DFT results

Formula, Space group, System, Method, Remark, Result, experiment
Mn8Co10NiPd, I4/mmm, +2.4% biaxial strain in the (001) plane, PET-OMat-S (machine-learned potential), -, E_strain 8.517 meV per atom; ⟨σ_∥⟩ (tension positive) 4.541 GPa, -
tetragonal In₂SbAs, "P-4m2, #115", uniaxial strain ∥ [110]: +1%, r2SCAN, -, volume per atom 31.9 Å^3/atom, -
AlB2-type VB₂, "P6/mmm, #191", (0001)-plane biaxial strain: -2.4%, PET-OMat-S (machine-learned potential), -, volume per atom 7.6 Å^3/atom, "unstrained VB2 (P6/mmm): volume 7.93 Å³/atom (295 K, diffraction)"
tetragonal AlGeTaO₆, "P4₂nm, #102", uniaxial strain ∥ [001]: +2%, r2SCAN, -, CBM effective mass 0.74 m_0, -
orthorhombic Mn₂Nb₂Cr₃Ru, "Pmmm, #47", -, PBEsol, doubtful, volume per atom 13.3 Å^3/atom, -
La3Co2NiSn3, P-62m, -, PBEsol, -, enthalpy of formation -0.54 eV/atom, -
triclinic C₁₂H₁₂N₂Te₂, "P-1, #2", -, r2SCAN+D3(BJ), -, wavenumber of the lowest-lying optical phonon at the Brillouin zone centre (negative if imaginary) 44.15 1/cm, -
hexagonal Mn₆NiBi₂, "P-62m, #189", -, PBEsol, not the ground state, magnetic moment 2.26 μ_B/atom, -
cubic SnSe, "Pm-3m, #221", -, r2SCAN, doubtful, average v_F 6.783 10⁵ m/s, -
monoclinic InGa₂NAsP, "Pm, #6", Pm atomic arrangement with 56% mixed pairs, MACE-MPA-0 (machine-learned potential), -, volume per atom 20.0 Å^3/atom, -
rhombohedral H₄MnAs₃NS₆, "R3, #146", (0001)-plane biaxial strain: +2.25%, HSE06, -, volume per atom 19.4 Å^3/atom, "unstrained H4MnAs3NS6 (R3): volume 17.63 Å³/atom (93 K, diffraction)"
monoclinic CoAg, "P2₁/m, #11", -, EAM (force field), doubtful; without LO-TO splitting, highest-frequency Γ mode without LO–TO splitting 271 1/cm, -
rhombohedral AuAlSe₂, "R3m, #160", -, PBEsol, -, enthalpy of formation -0.32 eV/atom, -
TaCo6Ti5, Cmmm, at 20 GPa, LDA, -, mean density of states in a window of roughly ±0.4 eV centred on E_F 1.093 states/eV per atom; largest local magnetic moment (spin contribution) 0.000 Bohr magnetons, -
monoclinic Ge₂H₆Zn, "P2₁/c, #14", -, HSE06+D3, doubtful, direction-averaged hole mass m_h (harmonic mean) 1.633 m_0, -
cubic AgCdF₃, "Pm-3m, #221", -, PET-OMat-S (machine-learned potential), -, bulk modulus B_0 60 GPa, -
tetragonal V₂FePt₉, "P4/mmm, #123", -, r2SCAN, -, volume per atom 14.8 Å^3/atom, -
cubic Sn₃PbTe₄, "Pm-3m, #221", pressurized to 1.5 GPa, SCAN, -, calculated band-gap energy 0.00 eV, -
Os2CoGe, F-43m, -, LDA, -, enthalpy of formation 0.46 eV/atom, -
monoclinic AlB₂N₃, "Cm, #8", pressurized to 4.5 GPa, LDA, -, CBM effective mass 0.82 m_0, -
rhombohedral Ga₇PAs₂Sb₄, "R3m, #160", -, MS1, doubtful: it includes the strain energy of another functional's geometry, enthalpy of formation -0.19 eV/atom, -
MnNiSn, Cmcm, -, r2SCAN, -, ρ 8.442 g/cc; average distance from each atom to its closest neighbor 2.603 Å; a-axis lattice constant 4.372 Å; b-axis length 7.567 Å; lattice constant c 5.525 Å; average distance from the Ni site to its 10 nearest neighbors 2.748 Å, -
tetragonal In₂GaAlS₄, "I-4, #82", -, HSE06, -, enthalpy of formation -0.68 eV/atom, -
tetragonal CrPt₂In, "P4/mmm, #123", (001)-plane biaxial strain: -1.2%, PBEsol, -, calculated band-gap energy 0.00 eV, -
monoclinic Ge₂Sb₂Se₅, "Cm, #8", -, HSE06, -, calculated E_g^dir 0.405 eV, -
rock-salt CdTe, "Fm-3m, #225", (110)-plane biaxial strain: -0.75%, r2SCAN, -, calculated band-gap energy 0.00 eV, "unstrained CdTe (sphalerite, F-43m): band gap 1.5 eV (at Γ)"
tetragonal Ta₄RhFe₃, "P4/mmm, #123", "+2.25% shear, axes [100] and [001]", PBEsol, -, mean density of states in a window of roughly ±0.2 eV centred on E_F 0.902 states/eV per atom; spin polarization P close to the Fermi level 37.71 %; largest local magnetic moment (spin contribution) 1.340 Bohr magnetons; E_strain 1.435 meV per atom; shearing stress 1.431 GPa, -
WMo₂S₆, -, "nanosheet, ε_biax = +3% in plane", HSE06, -, CBM depth below vacuum 4.71 eV, -
HfGe, P63/mmc, -, RPA@r2SCAN, -, enthalpy of formation -0.50 eV/atom, -
orthorhombic SrIn, "Cmcm, #63", -, r2SCAN+D3(BJ)-ATM, -, mean density of states in a window of roughly ±0.2 eV centred on E_F 0.469 states/eV per atom; average v_F 5.440 10⁵ m/s; relative energy E_rel (reference: R-3m structure) -122.9 meV per atom, -
monoclinic WCl₃Br, "C2/m, #12", pressurized to 0.5 GPa, HSE06+D3, doubtful, volume per atom 24.8 Å^3/atom, -
tetragonal Lu₄SnSiS₂, "I-4m2, #119", at the lattice parameters of Y₄SnSiS₂, PBEsol+U+SOC, -, mean density of states in a window of roughly ±0.2 eV centred on E_F 0.217 states/eV per atom, -